Simulation summary

At the r2SCAN level, Sc₂Mg₂Rh (I4/mmm, no. 139) shows an rms group velocity of electrons at the Fermi energy of 4.59 10⁵ m/s, a plasma frequency along the a axis of 4.27 eV, a plasma frequency along the b axis of 4.27 eV and a c-axis plasma energy ħω_p of 2.87 eV. According to r2SCAN, from the optical spectrum, TaPd (P4/nmm, no. 129) has a Drude plasma energy ħω_p of 4.94 eV. At the r2SCAN level, Ta₂MoB₂ (P4/mbm, no. 127) shows a density of 13.14 g/cm3, an energy above the lowest-energy combination of other phases of -55 meV atom⁻¹, a cohesive energy (E_coh) of 7.55 eV/atom and an electronic density of states at the Fermi level N(E_F) of 0.21 per eV per atom. According to r2SCAN+rVV10, manganese bismuth selenide (C2/m, no. 12) has a shear modulus of 17 GPa and a modulus of elasticity in tension of 45 GPa. At the Boltzmann equation in PET-MAD, on a structure that the potential relaxed and DFT didn't level, kesterite Ag₂ZnSiS₄ (temperature: 300) shows an average κ_L at 300 K (MLIP, BTE) of 0.587 W m-1 K-1, a κ_ph at 300 K along the most thermally conductive direction, from the BTE using a machine learning potential (MLP) of 0.62 W m-1 K-1, a κ_L along the lowest-κ direction at 300 K (MLIP, BTE) of 0.52 W m-1 K-1, a ratio of largest to smallest principal lattice thermal conductivity at 300 K from the phonon Boltzmann equation with a machine-learnt potential of 1.20, an average lattice thermal conductivity without isotope scattering at 300 K from the Boltzmann transport equation with a machine-learned interatomic potential of 0.60 W m-1 K-1 and a mean relative phonon linewidth at 300 K (BTE, machine-learning potential) of 5.39 %. According to HSE06+D3, InAsS3 (Cmc21) has a calculated smallest direct band-gap energy E_g,dir of 2.00 eV, a density of 4.58 g/cm3 and an energy above the lowest-energy combination of other phases of 31 meV atom⁻¹. At the harmonic phonons in HSE06 (as a correction to r2SCAN's) level, CuAu-ordered Ga₀.₅Al₀.₅N (P4̄m2, no. 115) shows a zero-point vibrational energy calculated with HSE06 of 89.2 meV atom⁻¹ and a highest HSE06 phonon frequency of 837 cm⁻¹. At the r2SCANh level, lithium zinc orthogermanate (Pc, no. 7) shows a total (electronic + ionic) dielectric constant of 6.4. At the r2SCAN level, the (130) HfTiZnN surface (Cmcm, no. 63) shows a surface energy σ of 2.04 J/m^2. According to r2SCAN+rVV10, from the optical spectrum, Sc₂Ni₂In (P4/mbm, no. 127) has a Drude plasma energy ħω_p of 3.56 eV. At the Meep, on r2SCAN+U with the gap of HSE06 level, SrCaCu(PO₄)₂ (P1̄, no. 2) shows a wire grid polarizer contrast ratio at 365 nm of 0.0 dB and a 365 nm transmittance as a wire-grid polarizer of 96 %. At the r2SCAN+rVV10 level, Ba₂HgS₃ (Pnma, no. 62) shows a density of 5.66 g/cm3, an energy above the lowest-energy combination of other phases of -6 meV atom⁻¹ and a cohesive energy (E_coh) of 4.15 eV/atom. Measurements on it find a density of 5.59 g/cm³ (measured density). According to r2SCAN, Ti₄NbC₃N₂ (R3̄m, no. 166) has a phonon-limited resistivity at 300 K along the most conductive direction (r2SCAN, with any spin-orbit correction) of 15.94 μΩ cm. According to perturbation theory (r2SCAN), NaNbSe2 (P63/mmc) has an electronic contribution to the dielectric constant as entered in AMSET of 11.6. At the r2SCAN level, chalcopyrite AgInS2 (I-42d) shows a bulk modulus of 59 GPa. As measured, it has a bulk modulus of 54.1 GPa (chalcopyrite). According to r2SCAN, Mn₃Co₄Si (R3̄m, no. 166) has an atomic volume of 11.2 Å³ per atom. According to HSE06, SrCa₂WN₄ (Pbca, no. 61) has an atomic volume of 16.7 Å³ per atom. When it is measured, the volume is 16.82 Å³/atom (diffraction). According to HSE06, YSc₃O₆ (P2₁/m, no. 11) has a calculated bandgap energy of 4.26 eV. According to r2SCAN, the (001) AsSe₂ surface (C2, no. 5) has a surface energy σ of 0.05 J/m^2. At the AMSET without the carriers' screening of phonons (r2SCAN's bands fitted to HSE06's, with spin-orbit coupling) level, chalcopyrite CuGaTe2 (I-42d) shows a p-type carrier mobility at 600 K computed with AMSET of 106 cm2/V·s, a maximum p-type power factor at 600 K from AMSET of 29.3 μW/(cm K²), a thermoelectric power from AMSET for 10¹⁹ holes/cm³ at 600 K of 350 μV K⁻¹, a p-type zT_max at 600 K for an assumed κ_lat of 0.96, a μ_h (AMSET, 600 K, second-best axis) of 103 cm2/V·s and a polar optical phonon scattering rate of holes in the pure crystal at 600 K of 32.8 per ps. According to Meep, on r2SCAN, ZrNi₄Pt (F4̄3m, no. 216) (gap: HSE06) has a best focus (BF) difference between two pitches on the photomask of 10.5 nm and a contrast of the reticle's dense line/space pattern of 92.8 %. According to LDA, Cr2GaC MAX phase (P63/mmc) has a bulk modulus of 217 GPa. Measurements on Cr2GaC (P63/mmc) find a bulk modulus of 188 GPa (powder, synchrotron XRD in a diamond anvil cell to 50 GPa). At the HSE06 level, Pb₃WO₆ (C2/c, no. 15) shows a calculated smallest direct band-gap energy E_g,dir of 3.54 eV. According to Boltzmann equation in r2SCAN, ZrSnO₄ (P2/c, no. 13) (temperature: 300) has a directionally averaged lattice contribution to the thermal conductivity at 300 K (DFT, r2SCAN) of 12.4 W m-1 K-1, a 300 K lattice thermal conductivity (LTC) in the lowest-κ direction from r2SCAN Boltzmann transport calculations of 10.02 W m-1 K-1, a lattice thermal conductivity anisotropy ratio κ_max/κ_min at 300 K (BTE, r2SCAN) of 1.41, an average relative linewidth ⟨Γ/ω⟩ at 300 K from the r2SCAN phonon Boltzmann equation of 1.35 % and a wave-like tunneling fraction of the lattice thermal conductivity at 300 K from the Boltzmann transport equation with r2SCAN of 3.08 %.